Simulation summary

At the GGA-PBEsol level, chalcopyrite-type zinc germanium phosphide ((110) in-plane biaxial strain of -0.5%) shows a calculated energy band gap of 1.06 eV. Experiment gives unstrained ZnGeP2 (chalcopyrite, I-42d) a band gap of 2.1 eV.
At the DSH level, BaZrN2 (space group P4/nmm) (+3% uniaxial strain along [001]) shows a calculated energy band gap of 2.46 eV. When unstrained BaZrN2 (P4/nmm) is measured, the band gap is 1.97 eV (polycrystal, optical absorption edge).
At the r²SCAN level, molybdenum diarsenide (space group C2/m, monoclinic) ((001) in-plane biaxial strain of +1.2%) shows a calculated energy band gap of 0.00 eV. When unstrained MoAs2 (C2/m) is measured, the band gap is 0 eV (a metal, no gap).
At the HISS level, Nb2CrMn3Co6 (space group C2/m) shows a calculated energy band gap of 0.00 eV.
According to HSEsol, Sc4CSb2 (space group I4/mmm, tetragonal) has a calculated energy band gap of 0.00 eV.
At the GGA-PBEsol level, RbTlHg2Sb2 (space group P-3m1) shows a calculated energy band gap of 0.00 eV.
At the HSE level, MgTa2S4 (space group Pnnm, orthorhombic) shows a calculated energy band gap of 0.90 eV.
At the HSE level, HfFe2In (space group P4/mmm) shows a calculated energy band gap of 0.00 eV.